Computed values

r2SCANh predicts that FeSi-type AlPt has a mean atomic volume of 14 A^3/atom. Measurements on Fe2SiO4 (Pnma) find a volume of 11.01 Å³/atom (diffraction). BEEF-vdW predicts that Fe2SiO4 [Pnma] has a mean atomic volume of 11 A^3/atom. rVV10 gives CoGa2O4 [Imma] a mean atomic volume of 11 A^3/atom. As measured, K2Ti6O13 (C2/m) has a volume of 12.73 Å³/atom (diffraction). LAK gives jeppeite (potassium hexatitanate) a mean atomic volume of 13 A^3/atom. DFT-LDA predicts that zinc cobaltite (ZnCo2O4) [Fd-3m, cubic] has a mean atomic volume of 9 A^3/atom. B3LYP predicts that Ag2I3O11V [Pbca, orthorhombic] has a mean atomic volume of 16 A^3/atom. DFT (PBEsol) gives Heusler Co2GeMn a mean atomic volume of 11 A^3/atom. In the lab, ZrNiSn (F-43m) shows a volume of 18.91 Å³/atom (diffraction). DFT (r2SCAN) predicts that half-Heusler zirconium nickel tin has a mean atomic volume of 19 A^3/atom. Measurements on CuGaO2 (R-3m) find a volume of 11.32 Å³/atom (diffraction). HSEsol gives 3R-copper gallium oxide a mean atomic volume of 11 A^3/atom. When KBH4 (P42/nmc) is measured, the volume is 12.01 Å³/atom (diffraction). PBE0 predicts that tetragonal potassium borohydride has a mean atomic volume of 12 A^3/atom. Experiment gives K4Nb2S11 (Pca21) a volume of 25.87 Å³/atom (293 K, diffraction). RPBE predicts that K4Nb2S11 [Pca21, orthorhombic] has a mean atomic volume of 31 A^3/atom. Experiment gives Na2Mg(CO3)2 (R-3) a volume of 10.52 Å³/atom (diffraction). DFT (r2SCAN) gives Na2Mg(CO3)2 [R-3] a mean atomic volume of 10 A^3/atom. Experimentally, Sc2O3 (Ia-3) has a volume of 11.80 Å³/atom (diffraction). r2SCAN+D4 predicts that cubic scandium oxide [Ia-3, cubic] has a mean atomic volume of 12 A^3/atom. When PbO2 (P42/mnm) is measured, the volume is 13.88 Å³/atom (diffraction). SCAN predicts that beta-PbO2 [P42/mnm] has a mean atomic volume of 14 A^3/atom. Measurements on Mn3S12Sb4Sm2 (C2/m) find a volume of 22.05 Å³/atom (293 K, diffraction). RPBE predicts that Mn3S12Sb4Sm2 [C2/m, monoclinic] has a mean atomic volume of 23 A^3/atom. When BaFe2Se3 (Pnma) is measured, the volume is 25.21 Å³/atom (300 K, diffraction). hybrid DFT (HSE06) predicts that BaFe2Se3 [Pnma, orthorhombic] has a mean atomic volume of 26 A^3/atom. In experiments on MgWO4 (P2/c), the volume is 10.98 Å³/atom (diffraction). rev-vdW-DF2 predicts that wolframite-type MgWO4 [P2/c] has a mean atomic volume of 11 A^3/atom. Experimentally, BaMgF4 (Cmc21) has a volume of 14.47 Å³/atom (150 K, diffraction). optB88-vdW predicts that barium magnesium fluoride (BaMgF4) [Cmc21, orthorhombic] has a mean atomic volume of 15 A^3/atom. In the lab, InNd4S9Sb (P43212) shows a volume of 23.53 Å³/atom (293 K, diffraction). revPBE predicts that InNd4S9Sb [P43212, tetragonal] has a mean atomic volume of 25 A^3/atom. HSE06+D3 gives Ba6Ge25 [P4132] a mean atomic volume of 24 A^3/atom. As measured, V2C (Pbcn) has a volume of 10.99 Å³/atom (diffraction). LAK predicts that V2C [Pbcn] has a mean atomic volume of 11 A^3/atom. optB88-vdW predicts that Bi2Cl3Cs3I6 [P-3m1, trigonal] has a mean atomic volume of 42 A^3/atom. In experiments on CsSmGeSe4 (P212121), the volume is 31.04 Å³/atom (298 K, diffraction). DFT (PBE) gives CsSmGeSe4 [P212121] a mean atomic volume of 33 A^3/atom. When GaHfNi2 (Fm-3m) is measured, the volume is 13.81 Å³/atom (diffraction). PBE0 gives GaHfNi2 [Fm-3m, cubic] a mean atomic volume of 14 A^3/atom.